DFT results

Formula & Symmetry & System & Method & Remark & Result & experiment \\
\hline
CsVS3 & - & (100) film, about 10 Å thick (on the ordered crystal's own axes) & DFT (r2SCAN) & doubtful & E$_{vac}$ − E$_{CBM}$ 4.11 eV & - \\
La2PdAs & Cmcm & (110) surface, 8.1 Å film & v2-sregTM & - & E$_{vac}$ − E$_F$ 2.49 eV & - \\
ZrFe3B2 & P6/mmm & - & MS-B86bl & - & net magnetic moment μ 0.43 μ_B/atom & - \\
BeGeN$_2$ & No. 33 & (100)-oriented surface, t$_{film}$ = 12.9 Å & WC & - & calculated band gap 1.43 eV & bulk BeGeN2 (Pmc21): band gap = 4.9 eV (powder, diffuse reflectance) \\
SnInCu & - & (101)-cut slab, ~11 Å thick ({111} of the parent cubic lattice) & DFT (LDA) & - & E$_{vac}$ − E$_F$ 4.42 eV & - \\
Ru$_3$MoV$_2$ & No. 123 & (101)-oriented surface, t$_{film}$ = 11.1 Å & DFT (r2SCAN) & - & electronic DOS in a window of about ±0.2 eV centered on the Fermi energy 0.617 states/eV per atom; spin polarization near E$_F$ 4.43 %; maximum local spin moment 1.798 μ_B & - \\
ordered Cd$_{0.75}$Hg$_{0.25}$S$_{0.75}$Te$_{0.25}$ & No. 1 & - & DFT (r2SCAN) & - & average volume per atom 27.9 Å^3/atom & - \\
ordered Sn$_{0.8}$Ge$_{0.2}$S$_{0.2}$Se$_{1.8}$ & No. 8 & 2D form, 2-layer & DFT (LDA) & doubtful & ionization potential 6.05 eV & - \\
Bi$_2$ZnSc$_6$ & No. 189 & - & r2SCAN+D3(BJ)-ATM+SOC & doubtful: it includes the strain energy of another functional's geometry & ΔH$_f$ -0.51 eV atom⁻¹ & - \\
Al$_5$Ti$_2$Zr & No. 139 & Ge substitutional on Al (next to 8 Al and 4 Zr), 1-in-25 replacement & DFT-PBEsol & - & electronic DOS in a window of about ±0.4 eV centered on the Fermi energy 0.527 states/eV per atom & - \\
magnesium molybdate (MgMoO$_4$) & No. 63 & - & hybrid DFT (HSE06) & - & calculated largest energy gap near the Fermi level 5.633 eV; calculated occupied-unoccupied gap 5.633 eV & MgMoO4 (C2/m): optical gap = 4.97 eV (the energy at which the edge's Urbach tails converge, from 100 to 500 K, by optical absorption, on a single crystal) \\
Ir$_2$LaGe & No. 141 & - & rSCAN & doubtful: it includes the strain energy of another functional's geometry & ΔH$_f$ -0.88 eV atom⁻¹ & - \\
PtZrSe$_2$Te$_2$ & No. 156 & neutral vacancy on the Zr sublattice (next to 6 Se), relative to the pure elements, supercell of 36 atoms & rev-vdW-DF2 & doubtful: it includes the strain energy of another functional's geometry & E$_f$ 5.84 eV & - \\
IrHf$_2$Si$_2$ & No. 127 & (100)-oriented surface, t$_{film}$ = 6.2 Å & DFT (r2SCAN) & - & specific surface energy 2.22 J m⁻² & - \\
PdHfGe & No. 186 & In substitutional on Ge, 1-in-12 replacement & r2SCAN+SOC & - & electronic DOS in a window of about ±0.4 eV centered on the Fermi energy 0.179 states/eV per atom & - \\
PtSn$_2$HfSe$_8$ & - & Ga substitutional on Sn (site 2 of 2) in a sheet, 1-in-6 replacement & DFT-PBEsol & - & E$_{vac}$ − E$_F$ 5.61 eV & - \\
Zn$_2$Pd$_8$Pt & No. 12 & (100)-oriented surface, t$_{film}$ = 6.7 Å & DFT (r2SCAN) & - & nearest-neighbor distance averaged over all atoms 2.660 angstrom; separation of the film's two opposite outermost atomic planes 5.913 angstrom; minimum distance between any two atoms 2.626 angstrom & - \\
Cu$_3$Co$_2$Hf$_3$ & No. 157 & Ir substitutional on Co, 1-in-6 replacement & DFT-PBEsol & - & substitutional energy -0.48 eV & - \\
ordered Ta$_{0.5}$Nb$_{0.5}$SiP & No. 99 & - & PBEsol+DMFT & - & largest persistent d-electron local moment in the paramagnet 0.044 μ_B; largest instantaneous d-shell magnetic moment 1.696 μ_B; QP mass enhancement 1.025 & - \\
GaZn$_2$AgO$_4$ & No. 121 & - & hybrid DFT (HSE06) & - & ΔH$_f$ -1.35 eV atom⁻¹ & - \\
InSnVBr6 & P312 & Cl substituting for Br, 1 in 18 & DFT-PBEsol & - & net magnetic moment of the simulation cell (spin only) 6 μ_B; maximum local spin moment 2.000 μ_B & - \\
Sr$_4$LiB$_3$N$_6$ & No. 229 & neutral vacancy on the N sublattice, relative to the pure elements, supercell of 28 atoms & MACE-MPA-0 (machine-learned potential) & - & E$_f$ 3.32 eV & - \\
PdTi$_2$N & No. 166 & (11-20)-oriented surface, t$_{film}$ = 7.3 Å & DFT (r2SCAN) & - & nearest-neighbor distance averaged over all atoms 2.176 angstrom; separation of the film's two opposite outermost atomic planes 5.856 angstrom; minimum distance between any two atoms 1.942 angstrom & - \\
Ga4Se3Te3 & Cm & - & rMS-RPBEl & doubtful & hole effective mass (harmonic mean over directions) 0.923 m_e & - \\